{"formula": "La2CuMn3Ge4", "sg": "P-4m2", "xc": "PBE", "formation energy [eV per atom]": -0.48}
{"formula": "intermetallic TaNi3", "sg": "Pmmn", "xc": "revTPSS", "remark": "doubtful: it includes the strain energy of another functional's geometry", "formation energy [eV per atom]": -0.36}
{"formula": "GeSc2Se2Te2", "sg": "R3m", "xc": "LDA", "formation energy [eV per atom]": -1.10}
{"formula": "Ta2CN", "sg": "Imm2", "xc": "vdW-DF-cx", "remark": "doubtful: it includes the strain energy of another functional's geometry", "formation energy [eV per atom]": -0.86}
{"formula": "Ta3SiGe4", "sg": "P-43m", "xc": "rev-vdW-DF2", "formation energy [eV per atom]": 0.92}
{"formula": "CaSn2ZnO4", "sg": "P4mm", "xc": "r²SCAN+rVV10", "formation energy [eV per atom]": -1.78}
{"formula": "MoPdSi2 (molybdenum palladium silicide)", "sg": "P21", "xc": "optB86b-vdW", "remark": "doubtful: it includes the strain energy of another functional's geometry", "formation energy [eV per atom]": -0.38}
{"formula": "WHfSi2 (tungsten hafnium silicide)", "sg": "Pmc21", "xc": "MACE-MPA-0 (machine-learned potential)", "remark": "doubtful: it relaxed to a cell whose proportions differ from the given one's by over 8%", "formation energy [eV per atom]": -0.34}
{"formula": "Ni3Cd3Te4", "sg": "Pm", "xc": "PBE", "remark": "doubtful: it includes the strain energy of another functional's geometry", "formation energy [eV per atom]": -0.11}
{"formula": "PPbTeY", "sg": "P4/mmm", "xc": "MACE-MPA-0 (machine-learned potential)", "formation energy [eV per atom]": -0.73}
{"formula": "ZrTiC2 (zirconium titanium carbide)", "sg": "R-3m", "xc": "LDA", "formation energy [eV per atom]": -0.88}
{"formula": "intermetallic TiFeCoPt", "sg": "P4mm", "xc": "PBE", "formation energy [eV per atom]": -0.35}
{"formula": "LuNiSn", "sg": "Pnma", "xc": "PBE", "formation energy [eV per atom]": -0.65}
{"formula": "ZnMnAs (zinc manganese arsenide)", "sg": "P4/nmm", "xc": "PBEsol", "formation energy [eV per atom]": 0.13}
{"formula": "Na3YCl6 (sodium yttrium chloride)", "sg": "Fm-3m", "xc": "PBE", "remark": "doubtful: it includes the strain energy of another functional's geometry", "formation energy [eV per atom]": -1.90}
{"formula": "CuGa2Al3O8", "sg": "P1", "xc": "PBEsol", "remark": "doubtful: it includes the strain energy of another functional's geometry", "formation energy [eV per atom]": -2.29}
{"formula": "BiNbO4 (bismuth niobate)", "sg": "Cmmm", "xc": "PBE", "formation energy [eV per atom]": -1.93}
{"formula": "HfSiO4 (hafnium silicate)", "sg": "Cmmm", "xc": "SevenNet-l3i5 (machine-learned potential)", "formation energy [eV per atom]": -2.92, "lab value": "HfSiO4 (I41/amd): formation enthalpy -2050 kJ/mol (powder, 298 K, drop solution calorimetry)"}
{"formula": "Heusler AuCuZn2", "sg": "Fm-3m", "xc": "PBEsol", "formation energy [eV per atom]": -0.15}
{"formula": "PbSi7C8", "sg": "Pm", "xc": "PET-OMAD-S+D3(BJ) (machine-learned potential)", "formation energy [eV per atom]": 0.02}
{"formula": "Mg3Cd3Zn2O8 (magnesium cadmium zinc oxide)", "sg": "Pmm2", "xc": "PBE", "formation energy [eV per atom]": -1.67}
{"formula": "AsGaInP", "sg": "Pmm2", "xc": "PBE", "formation energy [eV per atom]": -0.29}
{"formula": "AlAs2Ga2Sb", "sg": "P3m1", "xc": "PET-MAD-S 1.6 (machine-learned potential)", "formation energy [eV per atom]": -0.36}
{"formula": "KCr2F7", "sg": "Cmmm", "xc": "PBE+U", "formation energy [eV per atom]": -2.97}
{"formula": "Sc2MnFeO6 (scandium manganese iron oxide)", "sg": "Fm-3m", "xc": "r2SCAN", "remark": "doubtful: it includes the strain energy of another functional's geometry", "formation energy [eV per atom]": -2.28}
{"formula": "intermetallic Ag2In", "sg": "P63/mmc", "xc": "LDA", "remark": "doubtful: it includes the strain energy of another functional's geometry", "formation energy [eV per atom]": 0.03}
{"formula": "intermetallic Fe3Co2Pt", "sg": "P-3m1", "xc": "PET-OMat-S (machine-learned potential)", "formation energy [eV per atom]": -0.05}
{"formula": "Ge7Sn", "sg": "P3m1", "xc": "LDA", "formation energy [eV per atom]": 0.04}
{"formula": "Sr2CrTiO6 (strontium chromium titanium oxide)", "sg": "Fm-3m", "xc": "PBEsol", "formation energy [eV per atom]": -2.91}
{"formula": "B4N3P", "sg": "Pmm2", "xc": "PBE+D3(BJ)", "formation energy [eV per atom]": -0.52}
{"formula": "HfCoIrSi2 (hafnium cobalt iridium silicide)", "sg": "Cmme", "xc": "PET-OMat-S (machine-learned potential)", "formation energy [eV per atom]": -0.80}
{"formula": "HfGeO4 (hafnium germanate)", "sg": "P-4m2", "xc": "BLYP", "formation energy [eV per atom]": -2.36}